Computed values

greenockite (cadmium sulfide), (11-20) face, 6.2 Å thick film by HSE06@PBE → EA 3.76 eV; vs experiment: CdS (P63mc): electron affinity = 4.8 eV (single crystal, photoemission)
TaMo<sub>3</sub>S<sub>8</sub> [Pmm2], neutral sulfur-site vacancy (site 1 of 4), 24-atom cell, chemical potentials of the pure elements by PBE+D3(BJ) → E<sub>form</sub> 3.47 eV
HfSSe [P3m1], sheet, 3 layers by PBE+D3(BJ) → EA 5.07 eV
Pd2Ga [Pnma], (001) surface, 7.8 Å film by DFT (PBEsol) → surface energy σ 1.69 J m-2
tin carbide (SnC) [P6<sub>3</sub>mc] by HSE06+D3(BJ) → computed maximum gap around the Fermi energy 1.692 eV, computed energy gap between occupied and unoccupied states 1.692 eV
InBP<sub>2</sub> [R3m], sulfur replacing phosphorus (3-fold site), biaxially strained by -1% in the ordered crystal's own (0001) plane, 1 out of 14 by PBE+D3 → density of states within about 0.4 eV of the Fermi energy 0.161 states/eV per atom
InGaS<sub>2</sub> [P6<sub>3</sub>mc] by r2SCAN+D3(BJ) → hole conductivity effective mass (directional harmonic mean) 0.406 m₀
SnCdSeTe [R3m] by RPBE → density of states within about 0.4 eV of the Fermi energy 0.149 states/eV per atom